Calculated properties

Compound  Symmetry  Case  experiment  Theory  Remark  Result
tetragonal MoNb8  I4/mmm  -  -  GFN1-xTB (tight binding)  without LO-TO splitting  highest zone-center phonon 172 cm⁻¹
orthorhombic CdAlMg6Ca8  Cmmm  -  -  DFT-PBEsol  -  density of states within about 0.4 eV of the Fermi level 0.743 states/eV per atom
rhombohedral VAlMg2O6  R3  -  -  DFT-r2SCAN  -  formation energy -2.95 eV per atom
FePdS2  P-6m2  at 16 GPa  -  DFT-HSE06  doubtful  volume 14.1 Å³ per atom
cubic Cu7W  Fm-3m  with the lattice vectors of WRh7  -  mBEEF  doubtful  density of states within about 0.2 eV of the Fermi level 0.416 states/eV per atom; largest spin moment on one atom 1.713 μB
tetragonal Ga3AuCa  I4mm  -  -  DFT-PBEsol  -  volume 19.5 Å³ per atom
Cr7Pb  I4/mmm  -  -  DFT-PBEsol  doubtful  bulk modulus 163 GPa
DyNi2Pb  Fm-3m  -  -  MACE-MPA-0 (machine-learned potential)  -  longitudinal speed of sound in a polycrystal 3.266 km/s; transverse speed of sound in a polycrystal 1.352 km/s; elastic Debye temperature 174.2 K
rhombohedral Mo5Nb2  R-3m  -  -  DFT-PBEsol  -  volume 15.9 Å³ per atom
C2H4FNS  P-1  at 3 GPa  -  HSE06+D3  -  lattice constant a 4.906 Å; lattice constant b 5.622 Å; lattice constant c 6.888 Å; density 1.784 g/cm³; mean distance to the nearest neighbour 1.186 Å; longest distance from H to its first shell of neighbours 1.092 Å
NaLiGe2Cl6  R3  -  -  DFT-HSE06  doubtful: it includes the strain energy of another functional's geometry  formation energy -1.24 eV per atom
tetragonal TaFeSr2O6  P4/mmm  biaxially strained by +2% in the (001) plane  unstrained TaFeSr2O6 (P21/c): volume 12.57 Å³/atom (diffraction)  PET-OMat-S (machine-learned potential)  -  volume 13.4 Å³ per atom
monoclinic benzene (C6H6)  P21/c  -3% biaxial strain in the (001) plane  -  SCC-DFTB+LJ (tight binding)  -  calculated smallest direct gap 5.273 eV
tetragonal B5Al2Sb7  I-4m2  -  -  DFT-HSE06  -  calculated band gap 0.44 eV
CaMgPt4  F-43m  -  -  SevenNet-0 (machine-learned potential)  -  formation energy -0.78 eV per atom
cubic PbSnMo6  Pm-3  -  -  r2SCAN+rVV10  doubtful: it includes the strain energy of another functional's geometry  formation energy 0.22 eV per atom
cubic Cu6NAsBi2  Fm-3m  -  -  vdW-DF-C09  -  calculated band gap 0.00 eV
monoclinic AsNO  Cc  -  -  DFT-r2SCAN  -  electron effective mass 0.51 electron masses
trigonal PtSnHfS6  P3m1  -  -  r2SCAN+D3(BJ)  -  formation energy -0.99 eV per atom
orthorhombic La2LiO3H  Immm  under +4.5% shear between [100] and [010]  -  DFT-PBEsol  -  electron effective mass 0.62 electron masses
tetragonal TiCu2MgTe4  I-4  -  -  DFT (LDA)  -  volume 27.7 Å³ per atom
Zr4Au4AlGa3  P-43m  -  -  DFT-PBEsol  -  reflectance at 589 nm 53.82 %; refractive index at 589 nm 5.180; extinction coefficient at 589 nm 2.584; extinction coefficient at 193 nm 2.070
rhombohedral CrFrSe2  R-3m  -  -  DFT-HSE06  -  volume 27.1 Å³ per atom
B2 InRh  -  biaxially strained by -1.5% in the (001) plane  unstrained InRh (Pm-3m): volume 16.32 Å³/atom (diffraction)  SG4  -  volume 16.3 Å³ per atom
Ba4Sn3Ge9  Cm  +1.6% uniaxial strain along [001]  -  PET-OMat-S (machine-learned potential)  -  volume 27.4 Å³ per atom
alpha-CF4  C2/c  -  -  DFT (LDA)  -  calculated band gap 9.06 eV
orthorhombic HfNbTi2Si4  Pmmm  -  -  DFT-HSE06  doubtful: it includes the strain energy of another functional's geometry  formation energy -0.49 eV per atom
triclinic C26H26S2  P-1  P = 1 GPa  -  rVV10  -  calculated smallest direct gap 2.235 eV
rhombohedral AgPd4  R-3m  uniaxial strain ε = +2% along [11-20]  -  DFT-PBEsol  doubtful: the average over energy may be far from the value at the Fermi level itself, and can even change the other way  density of states within about 0.2 eV of the Fermi level 1.651 states/eV per atom
hexagonal Cu6TaTi2  P6/mmm  P = 6 GPa  -  vdW-DF-cx  -  density of states within about 0.2 eV of the Fermi level 0.474 states/eV per atom
cubic Hg3BeS4  P-43m  -  -  PET-MAD-S 1.6 (machine-learned potential)  -  formation energy -0.46 eV per atom
triclinic C8H12Cl4N4O2V2  P-1  P = 0.5 GPa  -  HSE06+D3  -  largest spin moment on one atom 1.047 μB